Simulation summary

Task: estimate the SevenNet-0 (machine-learned potential) result for bcc In.
Answer: total energy with respect to the R-3m structure 11.63 meV/atom

Task: estimate the rev-vdW-DF2 result for ordered In0.5Ga0.5O (space group R3m).
Answer: V/N 16 Å³ per atom

Task: estimate the PBEsol0 result for ordered Cd0.25Zn0.75Te (space group P-4m2).
Answer: calculated energy gap 2.7 eV

When Mg0.5Zn0.5O (alloy, P63mc) is measured, the band gap is 4.5 eV (film).
Task: estimate the GW (G0W0@PBE) result for ordered Mg0.5Zn0.5O (space group P3m1) (-2.4% uniaxial strain along [11-20]).
Answer: calculated direct gap Eg,dir 3.217 eV

Task: estimate the r²SCAN result for Fe2Ni (space group Fd-3m).
Answer: ΔHf 0.2 eV/atom

Task: estimate the GGA-PBE result for KAuO2 (space group P-3m1) (on the lattice of AgAuO2).
Answer: N(E) within ~0.2 eV of EF 0.632 states/eV per atom and average Fermi velocity 2.221 10⁵ m/s

Task: estimate the HSE result for ordered Hf0.25Zr0.5Ti0.25O2 (space group I-42m).
Answer: calculated energy gap 5.2 eV

Q: What does EAM (force field) give for FePtNi (space group P3m1) (+3% biaxial strain in the (0001) plane, other dimensions held)?
A: The strain energy is 26.07 meV/atom and the average of the two in-plane principal stresses (tension taken as positive) is 10.71 GPa.

Q: What does PBE+D3(BJ) give for TaMoSe4 (space group P-3m1) (-0.75% biaxial strain in the (0001) plane)?
A: The ε⊥ (normal to the (0001) plane) is 0.209 %.

Q: What does GGA-PBE give for RhCoAl2 (space group P4/mmm) (+0.75% uniaxial strain along [100])?
A: The N(E) within ~0.2 eV of EF is 0.386 states/eV per atom, the average Fermi velocity is 3.708 10⁵ m/s, the strain energy is 0.569 meV/atom and the uniaxial stress σ (positive in tension) is 2.017 GPa.

Task: estimate the GGA-PBEsol result for TiNbO4 (space group I-4m2) (+1.6% uniaxial strain along [110], other dimensions held).
Answer: magnetic moment per atom 0.1 μB/atom

Q: What does LAK give for ScBN2 (space group P3m1)?
A: The calculated direct gap Eg,dir is 2.513 eV.

Q: What does GGA-PBE give for BaCaHf2O6 (space group I-42m) (on the lattice of BaSrHf2O6)?
A: The calculated energy gap is 4.0 eV.

Task: estimate the MACE-MPA-0 (machine-learned potential) result for TeSe3 (space group Cmmm).
Answer: V/N 26 Å³ per atom

Q: What does r²SCAN give for YSc4AlN6 (space group Cm)?
A: The V/N is 12 Å³ per atom.

Task: estimate the PET-OMat-S+D3(BJ) (machine-learned potential) result for SnSi2O6 (space group C222) (at 3 GPa).
Answer: V/N 16 Å³ per atom

Task: estimate the MACE-MPA-0 (machine-learned potential) result for Cd2ZnS3 (space group I-4m2) (+3% uniaxial strain along [100]).
Answer: V/N 24 Å³ per atom

Q: What does r²SCAN give for ordered YScAl0.5In0.5N3 (space group P2/m) (-4.5% biaxial strain in the (001) plane) (remark: doubtful)?
A: The harmonic average of the effective mass of holes over crystal directions is 0.469 m_e.

Q: What does r²SCAN+D3(BJ) give for WHfSe2Te2 (space group P-6m2)?
A: The N(E) within ~0.2 eV of EF is 0.262 states/eV per atom.

Q: What does GGA-PBE give for Sr2MnO4 (space group I4/mmm) (+3.38% shear strain between [100] and [001]) (remark: doubtful)?
A: The me* is 0.38 m_e.

Task: estimate the GGA-PBE result for ordered Si0.5Ge0.5O2 (space group Pnc2).
Answer: calculated energy gap 2.9 eV

Q: What does PW91 give for TaWCo4 (space group F-43m) (spins ferromagnetic)?
A: The N(E) within ~0.2 eV of EF is 1.629 states/eV per atom, the electron spin polarization in an energy window around EF is -18.70 % and the maximum spin magnetic moment on a single atom is 0.375 μB.

Task: estimate the PET-OMAD-S (machine-learned potential) result for ordered Zn0.5Cd0.5O (space group Cm) (-1% biaxial strain in the (010) plane).
Answer: strain energy 1.133 meV/atom and average of the two in-plane principal stresses (tension taken as positive) -1.268 GPa

Task: estimate the GGA-PBEsol result for naquite (FeSi) (+2.4% uniaxial strain along [001]).
Answer: lowest zone-center optical phonon frequency (negative if imaginary) 201.7 cm^-1